Simulation summary

Ag4CuAl5 (space group P4/mmm)
functional: PBEsol
V/N: 15.6 Å^3/atom

TiCr5Ga2 (space group P-4m2)
functional: HSE06
V/N: 12.3 Å^3/atom

Al3Ru4W (space group I4/mmm), [100] axis strained uniaxially by -2.25%
functional: HSE06
V/N: 13.4 Å^3/atom

L21 AlHfRh2
functional: PET-OMat-S (machine-learned potential)
V/N: 15.7 Å^3/atom

α-Pt2Si, +1.2% equibiaxial strain in (100)
functional: r2SCAN
V/N: 15.6 Å^3/atom
experiment: unstrained Pt2Si (I4/mmm): volume 15.49 Å³/atom (diffraction)

MgTe2Zn (space group P-4m2), [001] axis strained uniaxially by +2.4%
functional: PET-MAD-S 1.6 (machine-learned potential)
V/N: 31.2 Å^3/atom

BaO4Y2 (space group Fd-3m)
functional: HSE06
V/N: 17.5 Å^3/atom

Ag4Pd2Y (space group I4/mmm)
functional: PBEsol
V/N: 17.8 Å^3/atom

Cd5Mg2Te7 (space group R3m)
functional: HSE06
V/N: 34.9 Å^3/atom

B2CuFe (space group Imm2)
functional: LDA
V/N: 8.7 Å^3/atom

CsKNaP (space group P-3m1)
functional: LDA
remark: doubtful: it relaxed to a cell whose proportions differ from the given one's by over 8%
V/N: 31.4 Å^3/atom

Nb2Pt (space group I4/mcm), under an applied pressure of 9 GPa
functional: PBEsol
V/N: 16.7 Å^3/atom

FeV5 (space group Cmmm)
functional: HSE06
V/N: 12.3 Å^3/atom

B2 AlRu (space group Pm-3m)
functional: AM05
V/N: 13.2 Å^3/atom
experiment: volume 13.39 Å³/atom (diffraction)

CsAcSe2 (space group P63/mmc), -0.8% biaxial strain in the (11-20) plane
functional: optB86b-vdW
V/N: 37.5 Å^3/atom

Na3AuO (space group Pm-3m)
functional: PBEsol
V/N: 18.9 Å^3/atom